DFT results

- trigonal InGa₅As₆ (space group #156): PET-OMat-S (machine-learned potential) bulk modulus B_0 56 GPa
- open-framework Si (Si24), biaxially strained by +1.5% in the (100) plane: DFT (PBEsol) volume per atom 22.1 Å³/atom [measured: unstrained Si (Fd-3m): volume 20.02 Å³/atom (298 K, diffraction)]
- cubic PbS (space group #216): r2SCAN+rVV10 theoretical density 5.600 g cm⁻³, mean NN distance 2.846 Å, unit-cell parameter a 6.572 Å, minimum distance from Pb to any other atom 2.846 Å [measured: PbS (Fm-3m): density 7.5 g/cm³ (300 K)]
- trigonal Zn₄Hg₄S₇Se (space group #156): Stillinger-Weber (force field) volume per atom 22.8 Å³/atom
- monoclinic GeSi₂O₆ (space group #5), biaxially strained by +0.5% in the (001) plane: DFT (r2SCAN) total energy per atom referenced to zero strain 0.017 meV/atom, ⟨σ_∥⟩ (tension positive) 0.445 GPa
- monoclinic AlGa₇As₆Sb₂ (space group #6): DFT (PBEsol) average distance from the As site to its 4 nearest neighbors 2.475 Å
- orthorhombic TiMgK₂O₄ (space group #25): DFT (PBEsol) (remark: doubtful) average electron effective mass 1.44 m0
- orthorhombic Ga₃PSb₂ (space group #44), biaxially strained by -3.6% in the (010) plane: r2SCAN+rVV10 total energy per atom referenced to zero strain 30.77 meV/atom, ⟨σ_∥⟩ (tension positive) -5.430 GPa
- Mg2Cd4S3Se3 (space group P3m1), at 4 GPa: HSE06@PBE calculated minimum direct energy gap 2.006 eV
- Sr2TiN2Br2 (space group I4/mmm), -0.8% uniaxial strain along [001]: DFT (PBE) volume per atom 21.5 Å³/atom
- trigonal Al₂NP (space group #164): rev-vdW-DF2 unit-cell parameter a 2.999 Å, c-axis lattice parameter 6.111 Å, theoretical density 3.452 g cm⁻³, mean NN distance 2.216 Å
- hexagonal HfSiO₄ (space group #187), biaxially strained by -1% in the (101̄0) plane: r2SCAN+D3(BJ)-ATM total energy per atom referenced to zero strain 1.627 meV/atom, ⟨σ_∥⟩ (tension positive) -1.129 GPa
- LaGa2 (space group P6/mmm), +1% biaxial strain in the (0001) plane: DFT (PBEsol) electronic density of states near the Fermi level (within about 0.2 eV) 0.553 states/eV per atom, mean carrier speed at the Fermi energy 4.626 10⁵ m/s, total energy per atom referenced to zero strain 2.457 meV/atom, ⟨σ_∥⟩ (tension positive) 1.721 GPa
- face-centered cubic Co, spin polarization neglected: RPBE DOS at the Fermi level 2.292 states/eV per atom, mean carrier speed at the Fermi energy 3.064 10⁵ m/s, energy relative to the ferromagnetically initialized state 243.4 meV per Co atom
- ordered InTe₀.₅Se₀.₅, nanosheet, +2.25% equibiaxial in-plane strain: r2SCAN+SOC total energy per atom referenced to zero strain 7.459 meV/atom, mean in-plane stress (σ_xx + σ_yy)/2 (negative in compression) 1.331 N/m
- rhombohedral AlGa₆N₃As₄ (space group #160), biaxially strained by +1% in the (0001) plane: PBE+D3(BJ) total energy per atom referenced to zero strain 1.901 meV/atom, ⟨σ_∥⟩ (tension positive) 1.669 GPa
- cubic CuAu₃ (space group #221), biaxially strained by +0.5% in the (001) plane: EAM (force field) lowest q = 0 optical phonon frequency ν_opt (minus sign if imaginary) 81.87 cm⁻¹
- Na6BiSbO8 (space group P2): SevenNet-0 (machine-learned potential) (remark: without LO-TO splitting) top zone-centre optical mode 598 cm⁻¹
- GaAlN2 (space group P3m1), +2% biaxial strain in the (0001) plane: PET-OMat-S (machine-learned potential) total energy per atom referenced to zero strain 11.40 meV/atom, ⟨σ_∥⟩ (tension positive) 7.881 GPa
- hexagonal AlV (space group #187), biaxially strained by +3% in the (0001) plane: revPBE calculated bandgap 0.00 eV
- cubic SiO₂ (space group #198): non-SCC DFTB (tight binding) volume per atom 14.1 Å³/atom [measured: volume 15.29 Å³/atom (diffraction)]
- cubic AlCu₂Ni (space group #216): EAM (force field) bulk modulus B_0 110 GPa
- Mo4CP2 (space group P-62m): DFT (PBEsol) calculated bandgap 0.00 eV
- tetragonal ScBiO₃ (space group #99): rev-vdW-DF2 theoretical density 6.918 g cm⁻³, mean NN distance 2.068 Å, unit-cell parameter a 3.837 Å, c-axis lattice parameter 4.923 Å, average distance from the Sc site to its 5 nearest neighbors 2.038 Å